Computed values

[rVV10] TiSn2S5Se (No. 156): softest optical mode frequency at q = 0 (negative if unstable) = 23.54 cm^-1
[hybrid DFT (HSE06)] Na2H2ClF3 (No. 6): calculated band gap = 6.2 eV
[HSE06+D3(BJ)] La2SeO5 (No. 39): calculated direct gap E_g,dir = 5.039 eV
[DFT (LDA)] MgRh2NiC (P4/mmm): electronic density of states near the Fermi level (within about 0.2 eV) = 0.279 states/eV per atom
[DFT (PBEsol)] Zr2InC (R3m): calculated band gap = 0.0 eV
[PET-MAD-S 1.6 (machine-learned potential)] Al4La (No. 139): V/N = 21 Å³ per atom
[r2SCAN+rVV10] InAlTe2 (Cm): orientationally averaged effective hole mass (harmonic average) = 0.395 mₑ
[PBEsol+DMFT] Ti4Zn (No. 139): max. long-lived d moment (PM state) = 0.243 Bohr magnetons, maximum short-time (τ = 0) d-shell moment = 1.718 Bohr magnetons, quasiparticle mass enhancement = 1.220
[TASK] TlTeO3F (P21/m): orientationally averaged effective hole mass (harmonic average) = 1.323 mₑ
[DFT (PBEsol)] Ti2RuRh (No. 225): enthalpy of formation = -0.7 eV per atom
[PBEsol+DMFT] Heusler MgNi2In (Fm-3m): max. long-lived d moment (PM state) = 0.082 Bohr magnetons, maximum short-time (τ = 0) d-shell moment = 0.911 Bohr magnetons, quasiparticle mass enhancement = 1.326
[rev-vdW-DF2] Au2Ga2SSe3 (No. 5) (remark: doubtful: this method may have relaxed the cell to another structure than the given one): V/N = 24 Å³ per atom
[DFT (LDA)] Na2AsPS4 (No. 1): Debye temperature Θ_D from the average sound velocity = 235.9 K
[GFN1-xTB (tight binding)] wurtzite BP, -0.8% strain applied along the [11-20] axis: softest optical mode frequency at q = 0 (negative if unstable) = 191.5 cm^-1
[DFT (r2SCAN)] KNbO3 (No. 38), biaxially strained by +0.8% in the (010) plane (remark: without LO-TO splitting): highest optical phonon frequency at Γ = 607 cm^-1 [experiment: unstrained KNbO3 (orthorhombic perovskite, Amm2): highest zone-centre phonon 601 cm⁻¹ (ceramic, Raman)]
[RS-DDH] Ba2TlIO6 (No. 148): calculated direct gap E_g,dir = 4.368 eV